DFT results

- SnGeSeTe (space group P4mm), -1.5% uniaxial strain along [100]: SevenNet-l3i5 (machine-learned potential) volume 28.9 A^3/atom
- Al₄Se₃S (space group P3m1, No. 156), (0001) plane strained biaxially by +0.8%: GW (G₀W₀@PBE) theoretical band gap 2.07 eV
- WMoSTe₃ (space group P3m1, No. 156): DFT-LDA (remark: doubtful: it includes the strain energy of another functional's geometry) E_f -0.34 eV per atom
- InGaSbAs (space group R3m, No. 160): DFT (PBE) lowest zone-center optical phonon frequency (negative if imaginary) 42.47 cm-1
- CdZnS₂ (space group P4̄m2, No. 115), keeping the CdZnSe₂ lattice: Stillinger-Weber (force field) modulus of rigidity (Hill average) 36.21 GPa, VRH-averaged elastic modulus E 88.32 GPa, C11 106.9 GPa, C12 20.16 GPa, C13 32.42 GPa, C33 88.45 GPa
- B11 TiAg: DFT (PBEsol) lowest zone-center optical phonon frequency (negative if imaginary) 142.6 cm-1
- CoNi3Ge2Si2 (space group Pm), +2.25% biaxial strain in the (001) plane: DFT (PBEsol) unit cell dimension a 5.403 Å, unit cell dimension b 3.337 Å, c 5.600 Å, density 7.178 g/cm3, mean nearest-neighbour distance 2.304 Å, d_min(Ni–first shell) 2.293 Å
- In (space group Fm-3m): DFT (PBE) volume 27.5 A^3/atom [measured: In (I4/mmm): volume 26.02 Å³/atom (diffraction)]
- Ba₂VSbO₆ (space group P4/mmm, No. 123): MACE-MPA-0 (machine-learned potential) lowest zone-center optical phonon frequency (negative if imaginary) 83.06 cm-1
- RbNaCO₃ (space group P3m1, No. 156), under uniaxial strain of -1.5% in the [0001] direction: DFT (PBEsol) volume 15.6 A^3/atom
- BeB₁₂C₂ (space group R3̄m, No. 166): PET-OMAD-S (machine-learned potential) E_f -0.04 eV per atom
- LaYAl₂O₆ (space group P4/mmm, No. 123): DFT (PBE) E_f -3.22 eV per atom
- β-quartz GeO2 (space group P6222): DFT (PBE) volume 16.7 A^3/atom [measured: GeO2 (P42/mnm): volume 9.26 Å³/atom (diffraction)]
- SnC (tin monocarbide) (space group Fm3̄m, No. 225): DFT-LDA (remark: without LO-TO splitting) ω_max(Γ) 280 cm-1
- TiYAl2O6 (space group R32): SevenNet-l3i5 (machine-learned potential) lowest zone-center optical phonon frequency (negative if imaginary) -251.5 cm-1
- V₃CrO₈ (space group Cmmm, No. 65), +1.5% biaxial (001) strain at constant perpendicular cell length: MACE-MPA-0 (machine-learned potential) strain-induced change in total energy 3.927 meV/atom, mean in-plane stress (negative in compression) 3.968 GPa